compound & symmetry & case & experimental value & method & remark & result \\
\hline
Y$_{4}$NO$_{3}$ & Pm$\bar{3}$m & - & - & SevenNet-0 (machine-learned potential) & - & volume per atom 14.2 Å^3/atom \\
CuAg & Pmmn & - & - & HSE06 & - & polycrystalline transverse sound velocity 1.700 km/s; θ$_{D}$ from the mean sound velocity 231.2 K \\
ordered Ba$_{0.5}$Sr$_{0.5}$Au$_{2}$O$_{2}$ & I$\bar{4}$m2 & - & - & r²SCAN & - & formation energy per atom -1.25 eV/atom \\
SrAlAuS3 & Cmcm & - & - & r²SCAN & - & volume per atom 22.1 Å^3/atom \\
Li$_{2}$PbSnCl$_{6}$ & R3 & - & - & PBEsol & - & bulk elastic modulus 20 GPa \\
cadmium diphosphide & P6$_{3}$/mmc & - & - & LDA & doubtful: it relaxed to a cell whose proportions differ from the given one's by over 8% & electronic DOS in a window of about ±0.2 eV centered on the Fermi energy 0.217 states/eV per atom \\
AlPd$_{2}$ & I4/mmm & using the AlAu$_{2}$ cell parameters & - & HSE06 & - & min. optical phonon freq. at Γ (imag. as negative) 87.47 cm^-1 \\
orthorhombic silicon disulfide & Ibam & -0.75% uniaxial deformation along [010] & SiS2 (Ibam): a = 5.564 Å (structure determination, on the paper's own axes); unstrained SiS2 (Ibam): density 2020 kg/m³ (298 K) & r2SCAN+D3(BJ) & - & lattice parameter along the a axis 5.518 Å; lattice constant b 9.508 Å; length of lattice vector c 5.514 Å; calculated density 2.117 g/cm³; average nearest-neighbour interatomic distance 2.128 Å; minimum distance from S to its nearest neighbors 2.128 Å \\